Q: What does PBEsol give for Sn3SSeTe (C2, #5) (ordering with C2 symmetry, 71% of pairs unlike) (remark: doubtful: it relaxed to a cell whose proportions differ from the given one's by over 8%)?
A: The theoretical band gap is 0.00 eV.

Q: What does PET-OMat-S (machine-learned potential) give for Zr3Pd2Si4 (C2/m)?
A: The formation energy is -0.84 eV/atom.

Q: What does r2SCAN+D4 give for C6H4ClNO (P21, #4) (under 0.5 GPa pressure)?
A: The volume is 10.8 Å³/atom.

Q: What does PBEsol give for NbTaGe (P4/nmm, #129)?
A: The density of states within about 0.2 eV of the Fermi level is 0.513 states/eV per atom.

When In2Se (phase not stated) at ambient pressure is measured, the density is 6.17 g/cm³.
Task: estimate the r²SCAN result for In2Se (Pnnm) (at 4 GPa).
Answer: lattice constant a 11.15 Å, lattice constant b 14.90 Å, lattice constant c 3.727 Å, density 6.616 g/cm³, mean distance to the nearest neighbour 2.762 Å and shortest distance from Se to its first shell of neighbours 2.714 Å

Task: estimate the r²SCAN result for In5AlP3Sb3 (Amm2, #38) (uniaxial [010] strain of +0.8%).
Answer: longest distance from P to its first shell of neighbours 2.974 Å and mean transverse strain -0.176 %

Q: What does SG4 give for Pd8HgGe2 (C2/m, #12)?
A: The density of states within about 0.4 eV of the Fermi level is 0.432 states/eV per atom.

Q: What does SCAN give for CaPbC2O6 (R-3, #148)?
A: The formation energy is -2.00 eV/atom.

Task: estimate the GLLB-SC result for MgZn5Se2Te4 (P3m1, #156) (+2.4% biaxial strain parallel to (0001), zero out-of-plane strain).
Answer: theoretical band gap 1.37 eV

Task: estimate the HSE06 result for Al4ZrGeS10 (Amm2, #38) (biaxially strained by -1% in the (100) plane).
Answer: theoretical band gap 1.38 eV

Q: What does PBEsol give for rutile TaO2 (P42/mnm) (+1.5% uniaxial strain along [100])?
A: The density of states within about 0.2 eV of the Fermi level is 0.395 states/eV per atom, the energy relative to the unstrained cell is 1.202 meV/atom and the uniaxial stress, positive in tension is 2.357 GPa.

Q: What does CHGNet 0.3.0+D3(BJ) (machine-learned potential) give for In7GaSe4S4 (P3m1)?
A: The volume is 26.7 Å³/atom.

Q: What does rVV10 give for C12H8N2O4 (P-1) (at 1 GPa) (remark: doubtful)?
A: The hole mass (harmonic mean over directions) is 5.842 m_e.

Task: estimate the HSE06 result for Al4N2AsSb (Pmm2, #25) (biaxially strained by -2% in the (100) plane).
Answer: density of states within about 0.2 eV of the Fermi level 0.170 states/eV per atom

Q: What does r2SCAN+D3(BJ) give for bismuth tribromide (BiBr3) (R-3, #148)?
A: The mean electron effective mass is 0.71 m_e.

Task: estimate the WC result for Pb3Sc2O6 (I4/mmm, #139).
Answer: mean electron effective mass 0.39 m_e

Q: What does r²SCAN give for Cu4Hg2SiGeS4Se4 (P1) (-2.4% biaxial strain in the (010) plane, other dimensions held)?
A: The theoretical band gap is 0.39 eV.

Task: estimate the rMS-RPBEl result for CrAu3 (P63/mmc) (spins up-up-down-down).
Answer: net magnetic moment 0.00 μB/atom

When NbTe2 (C2/m) is measured, the volume is 26.20 Å³/atom (diffraction).
Q: What does rVV10 give for 1T-NbTe2 (P-3m1)?
A: The volume is 28.1 Å³/atom.

Task: estimate the LDA result for pyrite-type PbO2 (Pa-3).
Answer: shear modulus (Hill average) 60.79 GPa, Young's modulus (Hill average) 161.0 GPa, elastic constant C11 218.3 GPa, elastic constant C12 120.2 GPa, elastic constant C44 70.16 GPa and Poisson's ratio (Hill average) 0.325

Task: estimate the B3LYP result for Sr2OTe (P4/nmm, #129).
Answer: onset of strong absorption (10 per μm) 4.377 eV, reflectance at 589 nm 13.85 %, refractive index at 589 nm 2.185, extinction coefficient at 589 nm 0.000, refractive index at 193 nm 2.338 and extinction coefficient at 193 nm 1.294

Q: What does LAK give for Be2Si (Fm-3m)?
A: The density of states within about 0.2 eV of the Fermi level is 0.113 states/eV per atom.

Task: estimate the rVV10+SOC result for α-oxygen (O) (starting from the C2/c structure).
Answer: net magnetic moment 1.00 μB/atom

Q: What does PBEsol give for TiFeAl (I4mm)?
A: The volume is 13.3 Å³/atom.

Q: What does EAM (force field) give for Co3CuAl3 (R3m, #160) (remark: doubtful: it relaxed to a cell whose proportions differ from the given one's by over 8%; without LO-TO splitting)?
A: The highest zone-center phonon frequency is 304 cm-1.

Task: estimate the r²SCAN result for Ba4YBiO8 (Cmmm, #65).
Answer: volume 17.8 Å³/atom

Task: estimate the PBEsol result for In4CuO7 (C2/m, #12).
Answer: density of states within about 0.4 eV of the Fermi level 0.093 states/eV per atom, shear modulus (Hill average) 33.51 GPa, Young's modulus (Hill average) 91.25 GPa, Poisson's ratio (Hill average) 0.362, longitudinal speed of sound in a polycrystal 4.897 km/s and transverse speed of sound in a polycrystal 2.280 km/s

Task: estimate the PET-OMat-S (machine-learned potential) result for SrLu2HfO6 (R-3, #148) (biaxially strained by -2% in the (0001) plane).
Answer: energy relative to the unstrained cell 11.38 meV/atom and mean in-plane stress, positive in tension -6.152 GPa

Task: estimate the HSE06 result for Sr3Mg2Li2As4 (P-3m1, #164).
Answer: density 3.890 g/cm³, mean distance to the nearest neighbour 2.792 Å, lattice constant a 4.445 Å, lattice constant c 15.60 Å and mean distance from the Li site to its 3 nearest neighbours 2.566 Å

Q: What does PBEsol give for MgCu2SiSSe3 (Cm, #8) (biaxially strained by -1.6% in the (001) plane)?
A: The volume is 20.5 Å³/atom.

Q: What does PBEsol give for CsRb2RhO4 (I-4m2, #119) (uniaxial strain ∥ [001]: -3%, transverse dimensions constant)?
A: The density of states within about 0.2 eV of the Fermi level is 0.480 states/eV per atom, the spin polarisation near the Fermi level is 99.28 %, the largest spin moment on one atom is 0.897 μB, the energy relative to the unstrained cell is 2.706 meV/atom and the uniaxial stress, positive in tension is -1.266 GPa.

Q: What does PBEsol give for AlB3As4 (R3m) (+2% uniaxial strain along [1-100])?
A: The density of states within about 0.2 eV of the Fermi level is 0.066 states/eV per atom, the energy relative to the unstrained cell is 3.487 meV/atom and the uniaxial stress, positive in tension is 3.715 GPa.